* cubic perovskite PbSnO3 in Pm-3m, at 2.5 GPa: LDA volume 13.0 Å³ per atom; vs lab value: PbSnO3 (Fd-3m) at ambient pressure: volume = 15.39 Å³/atom (diffraction)
* L12 scandium trialuminide in Pm-3m: r2SCAN volume 17.1 Å³ per atom
* Fe in Fm-3m: EAM (force field) volume 12.2 Å³ per atom; vs lab value: Fe (Im-3m): volume = 11.64 Å³/atom (10 K, diffraction)
* NaBiSe2 in P4/mmm: PET-OMat-S (machine-learned potential) volume 26.4 Å³ per atom
* Ge3Si in P63mc: PET-OMat-S (machine-learned potential) volume 22.9 Å³ per atom
* Pt4Ni4GeSi7 in Pm, -1.2% isotropic strain within the (001) plane: PBEsol volume 13.4 Å³ per atom
* theta-aluminium oxide: LDA volume 9.2 Å³ per atom; vs lab value: volume = 9.37 Å³/atom (diffraction)
* SiC (carborundum) in Cm: PET-MAD-S 1.6 (machine-learned potential) volume 10.6 Å³ per atom; vs lab value: SiC (R3m): volume = 10.33 Å³/atom (diffraction)